Calculated properties

Compound & Symmetry & Case & Theory & Remark & Work function Φ [eV] & lab value \\
\hline
WS2 & - & sheet & RPBE & - & 5.61 & - \\
Zr2IrAuSn2 & R3m & (11-20) surface, 9.0 Å film & r²SCAN+D3(BJ)-ATM & - & 4.20 & - \\
Ir₂Cu (101) & I4/mcm, no. 140 & d_slab = 8.8 Å & RPBE & - & 4.88 & - \\
Heusler LiPd₂Ga (110) & - & d_slab = 10.5 Å & PBE & - & 4.16 & - \\
Ta₃MoCo₂ (110) & Fmm2, no. 42 & d_slab = 8.6 Å & PBE & - & 4.33 & - \\
TiMoSi2 & Pmn21 & (100) surface, 3.9 Å film & PBE & - & 4.47 & - \\
ordered PtGe₀.₅Si₀.₅ (100) & Pmn2₁, no. 31 & d_slab = 3.6 Å & PBE & - & 4.73 & - \\
ordered TaAs₀.₅P₀.₅ (010) & Imm2, no. 44 & d_slab = 6.8 Å & PBEsol & - & 4.79 & - \\
PtCu4 & Immm & (001) surface, 6.6 Å film & r2SCAN & - & 4.42 & - \\
TiNbGe2 & Cmmm & (010) surface, 4.7 Å film & PBEsol & - & 3.85 & - \\
TiSSe & P6₃mc, no. 186 & two-dimensional structure, 1-layer & PBE+D3(BJ) & doubtful & 5.47 & - \\
cerium trialuminide & - & (111) surface slab, ~10 Å thick & r2SCAN & - & 3.44 & - \\
BaCu₂PAs (100) & I4mm, no. 107 & d_slab = 6.1 Å & WC & - & 3.83 & - \\
W₂Mo (010) & Fmmm, no. 69 & d_slab = 6.7 Å & PBE & - & 4.88 & - \\
ordered W₀.₅Mo₀.₅Si₂ (100) & C2/m, no. 12 & d_slab = 3.9 Å & PBE & - & 4.43 & - \\
WC-type niobium mononitride (112̄0) & - & d_slab = 10.4 Å & PBE & - & 4.05 & NbN (phase not stated): work function = 3.92 eV \\
NiSiAs & F-43m & (110) surface, 7.9 Å film & revPBE & - & 4.44 & - \\
rock salt scandium mononitride (001) & Fm3̄m, no. 225 & d_slab = 17.9 Å & PW91 & - & 3.29 & - \\
Mg₃Sn (0001) & P6₃/mmc, no. 194 & d_slab = 5.2 Å & LDA & - & 3.58 & - \\
tetragonal zirconium trialuminide (100) & - & d_slab = 8.0 Å & PBE & - & 4.24 & ZrAl3 (phase not stated): work function = 3.31 eV (1400 K, approximate) \\
La₃Ni₂B₂N₃ (100) & I4/mmm, no. 139 & d_slab = 5.6 Å & PBEsol & - & 2.77 & - \\
PdAu (112̄0) & R3̄m, no. 166 & d_slab = 5.7 Å & PBE & - & 5.15 & - \\
Si2CGe & R3m & (11-20) surface, 5.0 Å film & RPBE & - & 4.63 & - \\
titanium aluminide & - & (110) surface slab, film thickness ~8 Å, {100}-oriented with respect to the parent cubic axes, Ga in place of the outermost Al & PBE & - & 3.94 & - \\
niobium metal (111) & - & d_slab = 7.6 Å & rev-vdW-DF2 & - & 3.98 & work function = 4.08 eV ((111) face) \\
KCo2SbAs & I4mm & (100) surface, 5.7 Å film & PBEsol & - & 3.45 & - \\
PdNiIn₃ (112̄0) & P3m1, no. 156 & d_slab = 4.4 Å & r2SCAN & - & 4.40 & - \\
ScNbN2Br2 & Pmm2 & sheet, 2 layers & LDA & doubtful & 7.12 & - \\
hR6-calcium disilicide (112̄0) & - & d_slab = 3.9 Å & PBE+D3 & - & 3.79 & - \\
ordered Hf₀.₅Zr₀.₅SeTe & Pm, no. 6 & two-dimensional structure, 1-layer & PBE+D3(BJ) & - & 4.76 & - \\
VMoN2 & P-6m2 & (11-20) surface, 7.1 Å film & LDA & - & 4.78 & - \\
ordered Si₁.₅Sn₀.₅C (112̄0) & P3m1, no. 156 & d_slab = 7.0 Å & rev-vdW-DF2 & - & 4.46 & - \\